First-principles data

HSE06@PBE run on zinc-blende gallium nitride, +2.4% biaxial strain parallel to (001) finished: calculated smallest direct gap = 2.713 eV [experiment: unstrained GaN (cubic, F-43m): band gap 3.3 eV]
CHGNet 0.3.0 (machine-learned potential) run on NbHfPb₂O₆ (P4/mmm), +2.25% biaxial strain parallel to (100) finished: energy relative to the unstrained cell = 11.28 meV/atom, mean in-plane stress, positive in tension = 5.631 GPa
PBEsol run on B2 TiRu (Pm-3m) finished: lattice constant a = 3.045 Å, density = 8.763 g/cm³, mean distance to the nearest neighbour = 2.637 Å, shortest distance from Ti to its first shell of neighbours = 2.637 Å, longest distance from Ti to its first shell of neighbours = 2.637 Å [experiment: a = 3.067 Å (B2)]
rVV10 run on Al₂NCl (P3m1) finished: density = 2.295 g/cm³, mean distance to the nearest neighbour = 2.178 Å, lattice constant a = 3.167 Å, lattice constant c = 34.46 Å, mean distance from the Al site to its 3 nearest neighbours = 2.178 Å
PBEsol run on GeTiO3 (Pm-3m) finished: volume = 11.3 Å³ per atom
PBEsol run on Sn₃PbBa₂O₉ (P4/mmm), under uniaxial strain of +3% in the [100] direction, other dimensions fixed finished: calculated smallest direct gap = 1.026 eV
r2SCAN run on Fe3Si (Pm-3m), on the lattice of Fe3Ge finished: lowest optical phonon at the zone centre (negative if imaginary) = 208.5 cm⁻¹
PET-OMat-S+D3(BJ) (machine-learned potential) run on In2AlSbAs2 (P3m1), -1.6% biaxial strain in the (0001) plane finished: lowest optical phonon at the zone centre (negative if imaginary) = 16.05 cm⁻¹
LDA run on AuBr (P42/ncm), +2% uniaxial strain along [100] finished: volume = 25.0 Å³ per atom [experiment: unstrained AuBr (P42/ncm): volume 28.02 Å³/atom (diffraction)]
PBEsol run on MoBaS₃ (P6₃/mmc) finished: density of states within about 0.2 eV of the Fermi level = 0.416 states/eV per atom, spin polarisation near the Fermi level = 66.38 %, largest spin moment on one atom = 1.024 μB
CHGNet 0.3.0 (machine-learned potential) run on ZnMgSiO₄ (C2/m), -1% axial strain in the [010] direction finished: volume = 10.9 Å³ per atom
BLYP run on Ni₃PtIr₃Fe (P4̄m2) finished: density of states within about 0.2 eV of the Fermi level = 1.320 states/eV per atom, spin polarisation near the Fermi level = 6.86 %, largest spin moment on one atom = 2.797 μB
EAM (force field) run on NiPdCoFe (Pmmm), -1.5% biaxial strain parallel to (100) finished: energy relative to the unstrained cell = 2.563 meV/atom, mean in-plane stress, positive in tension = -2.326 GPa
LDA run on WS2 (P63/mmc), on the lattice of WSe2 finished: lowest optical phonon at the zone centre (negative if imaginary) = 12.61 cm⁻¹
PW91 run on NiRu₃GeSi₃ (Pm) finished: volume = 13.9 Å³ per atom
LDA run on niobium disulfide (P3̄m1) finished: density of states within about 0.2 eV of the Fermi level = 0.516 states/eV per atom, mean Fermi velocity = 5.094 10⁵ m/s